First-principles data

- Ga$_3$B$_2$P$_5$ (#160): PBE calculated E$_g$^dir 0.906 eV
- MoW$_3$S$_2$Se$_6$ (#6), uniaxially strained by +1.5% along [010]: HSE06@PBE calculated E$_g$^dir 1.667 eV
- HfFe$_2$ZnO$_6$ (#146): PBE0 calculated E$_g$^dir 4.407 eV, largest on-site spin moment 3.967 μB
- Ge9Si (R3m): PBE calculated E$_g$^dir 0.184 eV
- sphalerite-type CdTe, cell parameters taken from HgTe: PBE0 calculated E$_g$^dir 2.271 eV; vs lab value: unstrained CdTe (F-43m): band gap = 1.56 eV (bulk)
- ordered AlSb$_{0.75}$P$_{0.25}$ (#215): HSE03 calculated E$_g$^dir 1.464 eV
- CaC2-type BaO$_2$, uniaxially strained by +2% along [100]: GLLB-SC calculated E$_g$^dir 5.333 eV
- ordered MgS$_{0.5}$Se$_{0.5}$ (#115), uniaxially strained by +0.5% along [110]: PBE0@PBE calculated E$_g$^dir 4.484 eV
- InGaS2 (P-6m2): vdW-DF-cx calculated E$_g$^dir 0.996 eV
- NbScO$_4$ (#115): GW (G₀W₀@PBE) calculated E$_g$^dir 3.220 eV; vs lab value: NbScO4 (monoclinic wolframite-type, P2/c): band gap = 4.8 eV (powder, UV-vis diffuse reflectance)
- Zn$_2$As$_2$O$_7$ (#12): PBE0@PBE calculated E$_g$^dir 4.915 eV
- thortveitite-type In$_2$Ge$_2$O$_7$, uniaxially strained by +1% along [010]: HSE06@PBE calculated E$_g$^dir 3.729 eV; vs lab value: unstrained In2Ge2O7 (C2/m): band gap = 4.43 eV
- SnSSe, sheet, +2.25% uniaxial strain in its plane, at right angles to a shortest lattice vector: HSE06@PBE calculated E$_g$^dir 1.634 eV
- Cd$_3$BeS$_2$Se$_2$ (#156): r2SCAN calculated E$_g$^dir 1.420 eV
- CdZn2S3 (P63mc): PBE0@PBE calculated E$_g$^dir 3.350 eV
- TiScRbO$_4$ (#107): BLYP calculated E$_g$^dir 2.046 eV